First-principles data

formula, symmetry, experimental value, method, remark, bulk modulus [GPa]
F3 O3 Te1 Tl3, "R3, rhombohedral", -, SevenNet-0 (machine-learned potential), doubtful: it relaxed to a cell whose proportions differ from the given one's by over 8%, 26
2H-ZnS, -, bulk modulus 80 GPa (energy-dispersive x-ray diffraction in a diamond anvil cell), Stillinger-Weber (force field), -, 80
C1 Ta2 Zn1, "R-3m, rhombohedral", -, PBEsol, -, 196
Pd1 S1 Si1, "Pca2₁, orthorhombic", -, PET-OMat-S (machine-learned potential), -, 115
HfIrCuIn, F-43m, -, PBEsol, -, 178
SrMg5Te6, C2/m, -, PET-MAD-S 1.6 (machine-learned potential), -, 44
CuPtO3, R-3, -, MACE-MPA-0 (machine-learned potential), -, 97
Fe8 Mn1 Ni3, "Pmmm, orthorhombic", -, PBEsol, -, 194